Calculated properties

Within DFT (PBEsol), InHf2C (R-3m, No. 166) is found to have an electron-phonon resistivity at 300 K of 12 μΩ cm. Experiment gives InHf2C (P63/mmc) a resistivity of 20 μΩ cm (polycrystal, 295 K).
Within r2SCAN meta-GGA, KNaTl2I4 (P2/m) (+1.5% uniaxial strain along [100]) (remark: without LO-TO splitting) is found to have a highest phonon wavenumber at q = 0 (without LO–TO splitting) of 126 cm^-1.
Within PBEsol+DMFT, NiV3Ta2 (R-3m, No. 166) is found to have a calculated Eg of 0.0 eV.
Within optB88-vdW, Al6N2P2SbAs (P1) (remark: doubtful: it includes the strain energy of another functional's geometry) is found to have a mixing enthalpy with respect to Cm Al3NPSb and Cm Al3NPAs of 10.44 meV atom⁻¹.